DFT results

crystal & space group & system & theory & remark & result & experimental value \\
\hline
TiIrMgAl & F-43m & - & BLYP & - & ΔEf -0.71 eV atom⁻¹ & - \\
L10 CoPt & - & +2.4% uniaxial strain along [110], other dimensions held & MACE-MPA-0 (machine-learned potential) & without LO-TO splitting & maximum zone-center phonon frequency (no LO-TO splitting) 175 cm⁻¹ & - \\
monoclinic RhAl & P2/m, No. 10 & - & N12 & - & theoretical band-gap energy 0.00 eV & - \\
rhombohedral Pt6SnPb5 & R32, No. 155 & -2.25% biaxial strain in the (0001) plane & PET-MAD-S 1.6 (machine-learned potential) & - & lowest Γ-point phonon frequency excluding acoustic modes (imaginary reported as negative) 55.80 cm⁻¹ & - \\
tetragonal Cs2HgGeSe4 & I-4, No. 82 & - & DFT-PBEsol & - & harmonic mean of the directional hole effective masses 0.777 m0; isotropic shear modulus μ (Hill approximation) 6.54 GPa; VRH Young's modulus 17.86 GPa; elastic stiffness coefficient c11 42.46 GPa; elastic stiffness coefficient c12 26.27 GPa; elastic stiffness coefficient c13 14.28 GPa & - \\
monoclinic In3AlSbPAs2 & Cm, No. 8 & - & DFT-PBEsol & - & lowest Γ-point phonon frequency excluding acoustic modes (imaginary reported as negative) 33.76 cm⁻¹ & - \\
trigonal NaLiTiF6 & P312, No. 149 & - & G0W0+BSE & - & binding energy Eb of the lowest-energy direct exciton 3.613 eV; lowest optically allowed excitonic transition energy 6.216 eV; n(589 nm) with excitonic effects 1.539 & - \\
CsKHgSe2 & I-4m2 & - & PBEsol+D3(BJ) & - & cell volume per atom 30.3 Å³/atom & - \\
trigonal Tl2Ga2S3Te & P3m1, No. 156 & at 2 GPa & HISS & - & theoretical minimum direct energy gap 0.949 eV & - \\
trigonal TiTa3Nb2C6 & P3m1, No. 156 & - & MACE-MPA-0 (machine-learned potential) & - & B0 339 GPa & - \\
orthorhombic Cs3Au2Br & Immm, No. 71 & - & DFT (r2SCAN) & without LO-TO splitting & maximum zone-center phonon frequency (no LO-TO splitting) 78 cm⁻¹ & - \\
hexagonal HfBC & P63/mmc, No. 194 & - & DFT-PBEsol & - & cell volume per atom 9.2 Å³/atom & - \\
Na2Al2S3Te & C2 & - & vdW-DF3-opt2 & - & ΔEf -1.16 eV atom⁻¹ & - \\
B19 TiPt & - & +2% biaxial strain in the (001) plane & EAM (force field) & - & cell volume per atom 16.5 Å³/atom & unstrained TiPt (Pm-3m): volume = 16.26 Å³/atom (diffraction) \\
rhombohedral CsRbSrSe2O8 & R3m, No. 160 & - & AM05 & - & electron band mass 0.50 m0 & - \\
tetragonal Cs2MoOF5 & I4mm, No. 107 & -2.4% biaxial strain in the (001) plane & DFT (LDA) & - & largest single-site spin moment (m_max) 0.813 μ_B; strain energy 2.402 meV atom⁻¹; direction-averaged in-plane stress σip (positive for tension) -0.889 GPa & - \\
Ta3Ni2 & I4/mmm & - & DFT (r2SCAN) & - & cell volume per atom 15.1 Å³/atom & - \\
Zr4HfRu & P4/mmm & - & PET-MAD-S 1.6 (machine-learned potential) & - & ΔEf -0.21 eV atom⁻¹ & - \\
tetragonal LaLuCu2O2Se2 & P4mm, No. 99 & -2.4% uniaxial strain along [100] & r2SCAN+D4 & - & εs 18.9 & - \\
anatase TiO2 & - & - & hybrid DFT (HSE06) & - & theoretical band-gap energy 3.62 eV & band gap = 3.3 eV (anatase) \\
monoclinic Cu2B2STe2Se & C2, No. 5 & - & DFT-PBEsol & without LO-TO splitting & maximum zone-center phonon frequency (no LO-TO splitting) 600 cm⁻¹ & - \\
tetragonal SrGe3Si & I4mm, No. 107 & - & DFT (r2SCAN) & - & ΔEf -0.14 eV atom⁻¹ & - \\
trigonal TaWV2S8 & P3m1, No. 156 & - & vdW-DF-cx & - & magnetization M 0.13 μB per atom & - \\
trigonal CaCdO2 & P3121, No. 152 & - & hybrid DFT (HSE06) & doubtful & harmonic mean of the directional hole effective masses 4.457 m0 & - \\